{"formula": "half-Heusler InLiSn", "xc": "PBEsol+SOC", "ωp [eV]": 2.0, "r.m.s. band velocity at the Fermi level [×10⁶ m/s]": 0.76, "N(EF) for both spins [per eV per atom]": 0.07, "electron-phonon coupling strength": 0.07, "transport EPC parameter": 0.07, "phonon energy at 50% of the integrated transport EPC strength λtr [meV]": 11}
{"formula": "Al8Cr4La", "sg": "I4/mmm, #139", "xc": "DFT (PBEsol)", "plasma frequency per spin channel [eV]": 1.4, "Fermi-level DOS for each spin direction [per eV per atom]": 0.25, "spin-resolved e–ph coupling parameter, either spin": 0.33, "spin-resolved λtr (either spin channel)": 0.33}
{"formula": "LaP2Ru2", "sg": "I4/mmm, #139", "xc": "DFT (r2SCAN)", "ωp [eV]": 4.4, "r.m.s. band velocity at the Fermi level [×10⁶ m/s]": 0.49, "N(EF) for both spins [per eV per atom]": 0.55, "electron-phonon coupling strength": 0.67, "transport EPC parameter": 0.78, "phonon energy at 50% of the integrated transport EPC strength λtr [meV]": 10}
{"formula": "Ta2AlC MAX phase", "sg": "P63/mmc", "xc": "DFT (r2SCAN)", "ωp [eV]": 5.0, "r.m.s. band velocity at the Fermi level [×10⁶ m/s]": 0.67, "N(EF) for both spins [per eV per atom]": 0.31, "electron-phonon coupling strength": 0.31, "transport EPC parameter": 0.33, "phonon energy at 50% of the integrated transport EPC strength λtr [meV]": 19}
{"formula": "Y2HfN3", "sg": "Immm", "xc": "PBEsol+SOC", "ωp [eV]": 5.3, "r.m.s. band velocity at the Fermi level [×10⁶ m/s]": 0.89, "N(EF) for both spins [per eV per atom]": 0.18, "electron-phonon coupling strength": 0.37, "transport EPC parameter": 0.43, "phonon energy at 50% of the integrated transport EPC strength λtr [meV]": 45}
{"formula": "AsHfPd", "sg": "P-62m, #189", "xc": "PBEsol+SOC", "ωp [eV]": 2.7, "r.m.s. band velocity at the Fermi level [×10⁶ m/s]": 0.32, "electron–phonon coupling-weighted log-average phonon energy ħω_log [meV]": 11, "λ-weighted rms phonon frequency √⟨ω²⟩ [meV]": 14, "λ⟨(ħω)²⟩ [meV²]": 100, "λ-weighted median phonon energy [meV]": 11}
{"formula": "Zr3NiRhPdAl3", "sg": "P-6", "xc": "DFT (r2SCAN)", "plasma frequency along the a axis [eV]": 1.3, "ωp (E ∥ c) [eV]": 4.8}
{"formula": "IrSc3Te2Zr3", "sg": "P-62m, #189", "xc": "PBEsol+SOC", "plasma frequency along the a axis [eV]": 1.8, "ωp (E ∥ c) [eV]": 4.1}
{"formula": "Ba3Ga4Si2", "sg": "C2/m, #12", "xc": "DFT (r2SCAN)", "ωp [eV]": 2.4, "r.m.s. band velocity at the Fermi level [×10⁶ m/s]": 0.37, "electron–phonon coupling-weighted log-average phonon energy ħω_log [meV]": 11, "λ-weighted rms phonon frequency √⟨ω²⟩ [meV]": 14, "λ⟨(ħω)²⟩ [meV²]": 130, "λ-weighted median phonon energy [meV]": 9.2}
{"formula": "Ge2LaPd2", "sg": "I4/mmm, #139", "xc": "DFT (r2SCAN)", "ωp [eV]": 5.2, "r.m.s. band velocity at the Fermi level [×10⁶ m/s]": 0.62, "electron–phonon coupling-weighted log-average phonon energy ħω_log [meV]": 9.0, "λ-weighted rms phonon frequency √⟨ω²⟩ [meV]": 12, "λ⟨(ħω)²⟩ [meV²]": 110, "λ-weighted median phonon energy [meV]": 8.5}
{"formula": "Ge2Ir2Sr", "sg": "I4/mmm, #139", "xc": "DFT (r2SCAN)", "ωp [eV]": 4.0, "r.m.s. band velocity at the Fermi level [×10⁶ m/s]": 0.71, "N(EF) for both spins [per eV per atom]": 0.23, "electron-phonon coupling strength": 0.23, "transport EPC parameter": 0.25, "phonon energy at 50% of the integrated transport EPC strength λtr [meV]": 12}
{"formula": "Fe2GaMn", "sg": "P4/mmm, #123", "xc": "DFT (PBEsol)", "Drude plasma energy ħω_p in the majority-spin channel [eV]": 3.5, "Fermi-level DOS of majority-spin electrons [per eV per atom]": 0.44, "majority-spin electron–phonon coupling constant λ": 0.31, "spin-resolved λtr for the majority channel": 0.31, "Drude plasma energy ħω_p in the minority-spin channel [eV]": 2.3, "minority-spin density of states at the Fermi level [per eV per atom]": 0.30}
{"formula": "Sc4PdPt2Zn", "sg": "R-3m", "xc": "DFT (r2SCAN)", "plasma frequency along the a axis [eV]": 4.9, "ωp (E ∥ c) [eV]": 4.5}
{"formula": "La2RhIn8", "sg": "P4/mmm", "xc": "DFT (r2SCAN)", "ωp [eV]": 4.5, "r.m.s. band velocity at the Fermi level [×10⁶ m/s]": 0.73, "electron–phonon coupling-weighted log-average phonon energy ħω_log [meV]": 10, "λ-weighted rms phonon frequency √⟨ω²⟩ [meV]": 12, "λ⟨(ħω)²⟩ [meV²]": 50, "λ-weighted median phonon energy [meV]": 10}
{"formula": "Pd2Si", "sg": "Pnma, #62", "expt.": "Pd2Si (P-62m): plasma energy = 2.8 eV (Drude fit to optical constants)", "xc": "DFT (r2SCAN)", "plasma frequency along the a axis [eV]": 4.6, "ħω_p,b [eV]": 4.5, "ωp (E ∥ c) [eV]": 3.6}
{"formula": "Ag3BiSe4", "sg": "I-42m", "xc": "PBEsol+SOC", "ωp [eV]": 2.4, "r.m.s. band velocity at the Fermi level [×10⁶ m/s]": 0.34, "N(EF) for both spins [per eV per atom]": 0.50, "electron-phonon coupling strength": 0.60, "transport EPC parameter": 0.58, "phonon energy at 50% of the integrated transport EPC strength λtr [meV]": 4.3}
{"formula": "OSi3Ti5", "sg": "P63/mcm, #193", "xc": "DFT (r2SCAN)", "ωp [eV]": 2.6, "r.m.s. band velocity at the Fermi level [×10⁶ m/s]": 0.28, "N(EF) for both spins [per eV per atom]": 0.45, "electron-phonon coupling strength": 0.28, "transport EPC parameter": 0.29, "phonon energy at 50% of the integrated transport EPC strength λtr [meV]": 27}
{"formula": "Ag2Al5", "sg": "R-3m, #166", "xc": "DFT (r2SCAN)", "plasma frequency along the a axis [eV]": 8.2, "ωp (E ∥ c) [eV]": 7.6}
{"formula": "BaSn3", "sg": "P63/mmc", "xc": "PBEsol+SOC", "plasma frequency along the a axis [eV]": 2.8, "ωp (E ∥ c) [eV]": 7.4}
{"formula": "Ir2ZrIn", "sg": "I4/mmm", "xc": "PBEsol+SOC", "ωp [eV]": 5.0, "r.m.s. band velocity at the Fermi level [×10⁶ m/s]": 0.78, "N(EF) for both spins [per eV per atom]": 0.27, "electron-phonon coupling strength": 0.19, "transport EPC parameter": 0.21, "phonon energy at 50% of the integrated transport EPC strength λtr [meV]": 13}
{"formula": "Cu3Au-type Ir3V", "xc": "DFT (r2SCAN)", "ωp [eV]": 5.6, "r.m.s. band velocity at the Fermi level [×10⁶ m/s]": 0.63, "electron–phonon coupling-weighted log-average phonon energy ħω_log [meV]": 19, "λ-weighted rms phonon frequency √⟨ω²⟩ [meV]": 20, "λ⟨(ħω)²⟩ [meV²]": 120, "λ-weighted median phonon energy [meV]": 20}
{"formula": "NiPd", "sg": "C2/m, #12", "xc": "DFT (PBEsol)", "Drude plasma energy ħω_p in the majority-spin channel [eV]": 4.5, "Fermi-level DOS of majority-spin electrons [per eV per atom]": 0.15, "majority-spin electron–phonon coupling constant λ": 0.063, "spin-resolved λtr for the majority channel": 0.061, "Drude plasma energy ħω_p in the minority-spin channel [eV]": 3.8, "minority-spin density of states at the Fermi level [per eV per atom]": 1.51}
{"formula": "HoZn", "sg": "Pm-3m", "xc": "DFT (r2SCAN)", "ωp [eV]": 4.5, "r.m.s. band velocity at the Fermi level [×10⁶ m/s]": 0.42, "electron–phonon coupling-weighted log-average phonon energy ħω_log [meV]": 11, "λ-weighted rms phonon frequency √⟨ω²⟩ [meV]": 13, "λ⟨(ħω)²⟩ [meV²]": 110, "λ-weighted median phonon energy [meV]": 14}
{"formula": "MoSi2-type Ti2Zn", "xc": "DFT (r2SCAN)", "ωp [eV]": 3.9, "r.m.s. band velocity at the Fermi level [×10⁶ m/s]": 0.32, "N(EF) for both spins [per eV per atom]": 0.92, "electron-phonon coupling strength": 0.61, "transport EPC parameter": 0.62, "phonon energy at 50% of the integrated transport EPC strength λtr [meV]": 20}